{"compound": "rhombohedral Ag6NbF12", "space_group": "R-3, rhombohedral", "method": "r2SCAN meta-GGA", "shear modulus μ [GPa]": 4.7, "Young modulus [GPa]": 13.5, "Poisson ratio": 0.45, "mass density [g/cm3]": 5.34, "B [GPa]": 43.9, "universal elastic anisotropy index": 1.8}
{"compound": "Sm-type thulium", "method": "r2SCAN meta-GGA", "shear modulus μ [GPa]": 31.8, "Young modulus [GPa]": 77.4, "Poisson ratio": 0.22, "mass density [g/cm3]": 9.26, "B [GPa]": 45.3, "universal elastic anisotropy index": 0.19, "measured": "Tm (P63/mmc): Poisson's ratio 0.213 (polycrystal, 295 K); Tm (hcp, P63/mmc): Young's modulus 75.5 GPa, density 9.32 g/cm³ (298 K), bulk modulus 44.5 GPa (300 K); Tm (hexagonal, P63/mmc): shear modulus 30.5 GPa"}
{"compound": "monoclinic Nb3O7F", "space_group": "Cm, monoclinic", "method": "r2SCAN meta-GGA", "shear modulus μ [GPa]": 89.6, "Young modulus [GPa]": 230, "Poisson ratio": 0.28, "mass density [g/cm3]": 5.04, "B [GPa]": 173, "universal elastic anisotropy index": 0.77, "measured": "Nb3O7F (orthorhombic, Cmmm): density 4.37 g/cm³ (calculated from X-ray cell)"}
{"compound": "Sc6UO12", "space_group": "R-3", "method": "r2SCAN meta-GGA", "shear modulus μ [GPa]": 71.5, "Young modulus [GPa]": 188, "Poisson ratio": 0.31, "mass density [g/cm3]": 5.14, "B [GPa]": 169, "universal elastic anisotropy index": 0.71}
{"compound": "hexagonal Hf3CrAl3Ge2", "space_group": "P-62m, hexagonal", "method": "r2SCAN meta-GGA", "shear modulus μ [GPa]": 70.7, "Young modulus [GPa]": 180, "Poisson ratio": 0.27, "mass density [g/cm3]": 8.87, "B [GPa]": 131, "universal elastic anisotropy index": 0.36}
{"compound": "Mg3BiSb", "space_group": "P-1", "method": "r²SCAN+rVV10", "shear modulus μ [GPa]": 12.3, "Young modulus [GPa]": 32.9, "Poisson ratio": 0.34, "mass density [g/cm3]": 4.44, "B [GPa]": 32.4, "universal elastic anisotropy index": 5.1}
{"compound": "orthorhombic Sc3HfP4", "space_group": "Cmmm, orthorhombic", "method": "r2SCAN meta-GGA", "shear modulus μ [GPa]": 80.4, "Young modulus [GPa]": 195, "Poisson ratio": 0.21, "mass density [g/cm3]": 4.91, "B [GPa]": 114, "universal elastic anisotropy index": 0.35}
{"compound": "orthorhombic C2H7N7", "space_group": "Pnma, orthorhombic", "method": "r²SCAN+rVV10", "shear modulus μ [GPa]": 6.1, "Young modulus [GPa]": 16.1, "Poisson ratio": 0.32, "mass density [g/cm3]": 1.40, "B [GPa]": 12.0, "universal elastic anisotropy index": 7.4}
{"compound": "rhombohedral SnP2Se3S3", "space_group": "R3, rhombohedral", "method": "r²SCAN+rVV10", "shear modulus μ [GPa]": 16.0, "Young modulus [GPa]": 38.9, "Poisson ratio": 0.22, "mass density [g/cm3]": 3.87, "B [GPa]": 20.0, "universal elastic anisotropy index": 3.8}
{"compound": "orthorhombic TaRhIrPd", "space_group": "Pmmm, orthorhombic", "method": "r2SCAN meta-GGA", "shear modulus μ [GPa]": 143, "Young modulus [GPa]": 368, "Poisson ratio": 0.29, "mass density [g/cm3]": 16.3, "B [GPa]": 286, "universal elastic anisotropy index": 0.33}
{"compound": "hexagonal Zr3AuAl3Ge2", "space_group": "P-62m, hexagonal", "method": "r2SCAN meta-GGA", "shear modulus μ [GPa]": 44.0, "Young modulus [GPa]": 119, "Poisson ratio": 0.35, "mass density [g/cm3]": 7.20, "B [GPa]": 130, "universal elastic anisotropy index": 1.7}
{"compound": "hexagonal Y6FeTe2", "space_group": "P-62m, hexagonal", "method": "r²SCAN+rVV10", "shear modulus μ [GPa]": 30.7, "Young modulus [GPa]": 78.5, "Poisson ratio": 0.28, "mass density [g/cm3]": 5.78, "B [GPa]": 58.2, "universal elastic anisotropy index": 0.99}